Mo7Ta [I4/mmm]
functional: EAM (force field)
remark: without LO-TO splitting
highest optical phonon frequency at Γ: 273 cm^-1

Y2NBi [P4/nmm]
functional: HISS
remark: without LO-TO splitting
highest optical phonon frequency at Γ: 525 cm^-1

Sn2GeSi9 [P3m1], +2.4% uniaxial strain along [0001], other dimensions held
functional: SevenNet-l3i5 (machine-learned potential)
remark: without LO-TO splitting
highest optical phonon frequency at Γ: 426 cm^-1

KRbBr2 [Fm-3m]
functional: HSE06 hybrid DFT
remark: without LO-TO splitting
highest optical phonon frequency at Γ: 83 cm^-1

Co4NiTa [F-43m]
functional: DFT (PBEsol)
remark: without LO-TO splitting
highest optical phonon frequency at Γ: 426 cm^-1

Zr2MoSi6 [C222]
functional: DFT (PBEsol)
remark: without LO-TO splitting
highest optical phonon frequency at Γ: 400 cm^-1

ScK3Cl6 [R-3], +1.6% uniaxial strain along [0001]
functional: HSE06 hybrid DFT
remark: without LO-TO splitting
highest optical phonon frequency at Γ: 280 cm^-1

Ir7Ti [Fm-3m]
functional: GFN1-xTB (tight binding)
remark: without LO-TO splitting
highest optical phonon frequency at Γ: 172 cm^-1

CaSrBa2 [Cmm2]
functional: PET-MAD-S 1.6 (machine-learned potential)
remark: without LO-TO splitting
highest optical phonon frequency at Γ: 119 cm^-1

Hg3CdSe2Te2 [Pmm2]
functional: PET-OMat-S (machine-learned potential)
remark: without LO-TO splitting
highest optical phonon frequency at Γ: 155 cm^-1

CuPt2Hf [I4/mmm]
functional: DFT (PBEsol)
remark: without LO-TO splitting
highest optical phonon frequency at Γ: 177 cm^-1

AgLuCs2Br6 [Fm-3m]
functional: r2SCAN meta-GGA
remark: without LO-TO splitting
highest optical phonon frequency at Γ: 187 cm^-1

3R-CuScO2
functional: vdW-DF3-opt1
remark: without LO-TO splitting
highest optical phonon frequency at Γ: 695 cm^-1

HfSc2N3 [Immm]
functional: HSE12s
remark: without LO-TO splitting
highest optical phonon frequency at Γ: 593 cm^-1

Tl3AgAs2Se2 [P-4m2]
functional: PET-OMAD-S (machine-learned potential)
remark: without LO-TO splitting
highest optical phonon frequency at Γ: 185 cm^-1

Nb3B2 [P4/mbm]
functional: HSE06 hybrid DFT
remark: without LO-TO splitting
highest optical phonon frequency at Γ: 663 cm^-1

PdRb2OSe [Imm2], +3.6% shear strain between [010] and [001]
functional: r2SCAN meta-GGA
remark: without LO-TO splitting
highest optical phonon frequency at Γ: 417 cm^-1

Ge2N2O [Cmc2_1], -2% uniaxial strain along [010]
functional: r2SCAN meta-GGA
remark: without LO-TO splitting
highest optical phonon frequency at Γ: 911 cm^-1

Cd2K2OSe2 [C2/m], +3% biaxial strain in the (010) plane, other dimensions held
functional: DFT (PBEsol)
remark: without LO-TO splitting
highest optical phonon frequency at Γ: 532 cm^-1

AlCuTe2 [R3m]
functional: DFT (PBEsol)
remark: without LO-TO splitting
highest optical phonon frequency at Γ: 362 cm^-1

HfSrP2 [R-3m]
functional: DFT (PBEsol)
remark: without LO-TO splitting
highest optical phonon frequency at Γ: 326 cm^-1

NaTi2BiO6 [R3]
functional: r2SCAN+D3(BJ)-ATM
remark: without LO-TO splitting
highest optical phonon frequency at Γ: 822 cm^-1

Zn2Mg2Se3Te [R3m]
functional: r2SCAN meta-GGA
remark: without LO-TO splitting
highest optical phonon frequency at Γ: 317 cm^-1

KRb2Br3 [P-3m1]
functional: r2SCAN meta-GGA
remark: without LO-TO splitting
highest optical phonon frequency at Γ: 136 cm^-1

RhZnF6 [R-3]
functional: DFT (PBEsol)
remark: without LO-TO splitting
highest optical phonon frequency at Γ: 598 cm^-1

PbTe [P4_2/mnm], on the lattice of HgTe
functional: PET-MAD-S 1.6+D3(BJ) (machine-learned potential)
remark: without LO-TO splitting
highest optical phonon frequency at Γ: 184 cm^-1
experiment: unstrained PbTe (rocksalt, Fm-3m): highest zone-centre phonon 31.46 cm⁻¹ (296 K, inelastic neutron scattering)

SiGe4C [P3m1], at 6 GPa
functional: DFT-LDA
remark: without LO-TO splitting
highest optical phonon frequency at Γ: 679 cm^-1

Nb4Ta3 [I4/mmm], -0.8% biaxial strain in the (001) plane
functional: r2SCAN meta-GGA
remark: without LO-TO splitting
highest optical phonon frequency at Γ: 202 cm^-1

hexagonal SnFe3, -1.2% biaxial strain in the (0001) plane
functional: MACE-MPA-0 (machine-learned potential)
remark: without LO-TO splitting
highest optical phonon frequency at Γ: 195 cm^-1

YV2Ge2 [I4/mmm]
functional: SevenNet-0 (machine-learned potential)
remark: without LO-TO splitting
highest optical phonon frequency at Γ: 275 cm^-1

In4Co2Fe [I4/mmm]
functional: DFT (PBEsol)
remark: doubtful; without LO-TO splitting
highest optical phonon frequency at Γ: 247 cm^-1

Co2RuNb [P4/mmm], +1.5% shear strain between [001] and [110]
functional: PET-MAD-S 1.6 (machine-learned potential)
remark: without LO-TO splitting
highest optical phonon frequency at Γ: 253 cm^-1